Calculated properties

When zinc nitride (ZnN2) (I4/mmm, tetragonal) is calculated with DFT-PBE, the volume is 21.8 Å^3/atom.

We ran DFT-PBEsol on calcium iodide (CaI2) (Pnnm, orthorhombic) (uniaxial strain ∥ [010]: -0.8%) and found that its volume is 39.7 Å^3/atom.

When the Li-Ag-Sn compound Li2AgSn (Fm-3m, cubic) is calculated with RPBE, the volume is 18.2 Å^3/atom. Measurements on it find a volume of 17.68 Å³/atom (diffraction).

We ran DFT-PBEsol on copper bismuth sulfide (CuBiS2) (P3m1, trigonal) and found that its volume is 22.5 Å^3/atom. In experiments on CuBiS2 (Pnma), the volume is 21.85 Å³/atom (diffraction).

When nickel aluminum germanide (Ni7Al2Ge2) (P-6m2, hexagonal) is calculated with DFT-PBEsol, the volume is 11.9 Å^3/atom.

When tantalum niobium nitride (Ta2NbN3) (Cm, monoclinic) (-1.6% (001) biaxial strain) is calculated with DFT-PBE, the volume is 10.7 Å^3/atom.

We ran PET-OMat-S (machine-learned potential) on tantalum niobium nitride (TaNbN2) (C2, monoclinic) (uniaxial strain ∥ [100]: -1.2%) and found that its volume is 11.0 Å^3/atom.

When ScV2N2Br (P-6m2, hexagonal) is calculated with DFT-PBEsol, the volume is 12.7 Å^3/atom.

When Ag3Cu3Sn2 (Pm) (+2% uniaxial strain along [100]) is calculated with PET-OMAD-S (machine-learned potential), the volume is 16.1 Å^3/atom.

We ran DFT-PBEsol on indium gallium oxide (InGaO3) (Cm, monoclinic) (uniaxial strain ∥ [001]: +1%) and found that its volume is 11.9 Å^3/atom. Experimentally, unstrained InGaO3 (P63/mmc) has a volume of 11.42 Å³/atom (diffraction).

When GaAlP2 (P3m1) is calculated with GFN1-xTB (tight binding), the volume is 21.9 Å^3/atom.

When Mo4Se3Te5 (Pm, monoclinic) is calculated with rev-vdW-DF2, the volume is 24.5 Å^3/atom.

When potassium sodium aluminum telluride (KNaAl2Te4) (I422, tetragonal) is calculated with DFT (r2SCAN), the volume is 31.2 Å^3/atom.

When Au2HgIn (P-6m2) (at 0.5 GPa) is calculated with DFT (LDA), the volume is 21.4 Å^3/atom.

We ran DFT-PBE on Ca3SSe2 (P-6m2, hexagonal) (38% unlike-species pairs, P-6m2 ordering) and found that its volume is 25.7 Å^3/atom.

We ran SCAN on indium aluminum nitride (InAlN2) (R3m, rhombohedral) (8 GPa) and found that its volume is 12.3 Å^3/atom.

We ran DFT (r2SCAN) on SiSn (Amm2) and found that its volume is 22.0 Å^3/atom.

We ran DFT-PBEsol on lithium lead bromide (LiPbBr3) (Pm-3m, cubic) and found that its volume is 39.8 Å^3/atom.

When potassium yttrium zinc phosphide (KYZn6P5) (I4mm, tetragonal) is calculated with SevenNet-0 (machine-learned potential), the volume is 20.0 Å^3/atom.

We ran DFT-PBE on Sb2S2Te (I4/mmm, tetragonal) (2 GPa) and found that its volume is 25.2 Å^3/atom.

We ran SevenNet-l3i5 (machine-learned potential) on vanadium chromium selenide (VCrSe2) (C2/m, monoclinic) (-1% (001) biaxial strain) (remark: doubtful) and found that its volume is 17.9 Å^3/atom.

We ran EAM (force field) on the Ti-Ag compound Ti2Ag (I4/mmm, tetragonal) (uniaxial strain ∥ [110]: +3%) and found that its volume is 18.0 Å^3/atom.

We ran DFT-PBEsol on GeO2 (I4_1/amd, tetragonal) and found that its volume is 10.5 Å^3/atom. Measurements on GeO2 (P42/mnm) find a volume of 9.20 Å³/atom (diffraction).

When cubic Mg2Ge (1.5 GPa) is calculated with DFT-PBE, the volume is 21.4 Å^3/atom.